Simulation summary

## C₅CrTa₄ in R-3m, #166, -0.5% (10-10) biaxial strain
PBEsol results
magnetization M: 0.17 μB/atom

## half-Heusler titanium nickel stannide in F-43m, #216
PBEsol results
polycrystalline Poisson's ratio ν (Hill average): 0.272
longitudinal sound velocity v_l (polycrystalline): 5.702 km/s
shear sound speed (polycrystalline): 3.190 km/s
elastic-constant Debye temperature T_D: 412.6 K
measured: Poisson's ratio 0.271 (half-Heusler, polycrystal, hot-pressed), Debye temperature 417 K (calorimetric, low-temperature specific heat)

## PtCuAl4 in P4/mmm
rev-vdW-DF2 results
atomic volume: 16.9 Å^3/atom

## AgCuN in P6₃/mmc, #194
PET-OMat-S (machine-learned potential) results
wavenumber of the lowest-lying optical phonon at the Brillouin zone centre (negative if imaginary): 37.58 1/cm

## β-MnO2 in P42/mnm, +1% uniaxial strain along [001]
PBEsol results
⟨ε_⊥⟩: -0.292 %

## CdO₄Sn₃, isolated sheet
PBE results
remark: doubtful
E_vac − E_CBM: 3.45 eV

## Pb3ZrTi2O9 in P4mm
B3LYP results
calculated band gap: 3.43 eV

## AlGa₃O₆ in R3, #146, uniaxial strain ∥ [0001]: -0.75%
PBEsol results
wavenumber of the lowest-lying optical phonon at the Brillouin zone centre (negative if imaginary): 167.4 1/cm
mean electronic dielectric constant ε_∞: 4.055
zero-frequency electronic refractive index (directional average): 2.014
extraordinary minus ordinary refractive index: -0.034

## BaMnSbBi in I4/mmm
PET-OMat-S (machine-learned potential) results
wavenumber of the lowest-lying optical phonon at the Brillouin zone centre (negative if imaginary): -58.80 1/cm

## CrMoN₃Ti in P3m1, #156
PBEsol results
remark: doubtful
atomic volume: 9.1 Å^3/atom

## In2CS in P3m1
PBEsol results
remark: doubtful
G_H: 30.71 GPa
isotropic Young's modulus in the Voigt–Reuss–Hill (VRH) scheme: 80.83 GPa
single-crystal elastic constant C11: 134.0 GPa
single-crystal elastic constant C12: 62.64 GPa
single-crystal elastic constant C13: 32.85 GPa
single-crystal elastic constant C33: 136.6 GPa

## Mo₂Se₆Ti, isolated sheet
r²SCAN results
work function: 5.33 eV

## Al₂AsP in R3m, #160
HSE06@PBE results
calculated band gap: 2.05 eV

## NbO₄Ru in Cmmm, #65, +0.8% (100) biaxial strain
PBE results
D(E) averaged from about 0.2 eV below to about 0.2 eV above E_F: 0.650 states/eV per atom
largest local spin magnetic moment μ_spin: 0.025 Bohr magnetons

## C₂GeSi in R3m, #160
BLYP results
calculated E_g (direct): 2.973 eV

## CInTi₂ MAX phase
SCAN results
D(E) averaged from about 0.2 eV below to about 0.2 eV above E_F: 0.287 states/eV per atom

## Si₄TaTi₂W in Pmm2, #25, -2% (100) biaxial strain
PBEsol results
D(E) averaged from about 0.2 eV below to about 0.2 eV above E_F: 0.475 states/eV per atom
energy relative to the unstrained structure: 9.061 meV atom⁻¹
average of the two in-plane principal stresses (tension taken as positive): -4.083 GPa

## AlCNbTi in P-3m1, #164, uniaxial strain ∥ [0001]: +3.6%
LDA results
calculated band gap: 0.00 eV

## Co₆Cu in Cmcm, #63
PBEsol results
magnetization M: 1.40 μB/atom

## CdF₄Mg in Cmmm, #65, -3% (010) biaxial strain
PBEsol results
energy relative to the unstrained structure: 21.11 meV atom⁻¹
average of the two in-plane principal stresses (tension taken as positive): -8.649 GPa

## Sb4AlGaN6 in Cm
PBE results
remark: doubtful
reciprocal of the direction-averaged inverse hole effective mass: 1.755 m₀

## BaCaZr2O6 in Pmm2
PBEsol results
wavenumber of the lowest-lying optical phonon at the Brillouin zone centre (negative if imaginary): 84.46 1/cm
mean electronic dielectric constant ε_∞: 4.655
zero-frequency electronic refractive index (directional average): 2.158

## rock-salt BaSe in Fm-3m, +2.4% uniaxial strain along [111]
RPBE results
calculated E_g (direct): 2.238 eV
measured: unstrained BaSe (NaCl structure, Fm-3m): smallest direct gap 3.66 eV (2 K, at X)

## Al₂LaLuO₆ in P4/mmm, #123
PBEsol results
atomic volume: 10.3 Å^3/atom

## S₃Se₅Ta₄ in Pm, #6
PBE+D3(BJ) results
atomic volume: 20.6 Å^3/atom

## Co₂NiPt in Pmmm, #47
SevenNet-0 (machine-learned potential) results
atomic volume: 12.1 Å^3/atom

## δ-tantalum mononitride
PBE results
single-crystal elastic constant C44: 47.36 GPa
polycrystalline Poisson's ratio ν (Hill average): 0.356
longitudinal sound velocity v_l (polycrystalline): 5.616 km/s
shear sound speed (polycrystalline): 2.652 km/s
elastic-constant Debye temperature T_D: 402.1 K

## Cr₂F₆KTl in Fm-3m, #225
r²SCAN results
largest local spin magnetic moment μ_spin: 3.571 Bohr magnetons

## Cs2CoSe2 in Ibam
PBEsol results
remark: not the ground state
atomic volume: 33.3 Å^3/atom

## MoS₃SeV in P3m1, #156
PBE+D3(BJ) results
atomic volume: 17.6 Å^3/atom

## zinc blende aluminium antimonide
GW (G₀W₀@PBE) results
calculated E_g (direct): 2.217 eV
measured: smallest direct gap 2.3 eV (zincblende, 295 K, critical point E0, electroreflectance)

## AlInN₄Sc₂ in C2/m, #12, uniaxial strain ∥ [100]: +2.4%
PBEsol results
energy relative to the unstrained structure: 6.792 meV atom⁻¹
axial stress under uniaxial loading (tensile positive): 8.243 GPa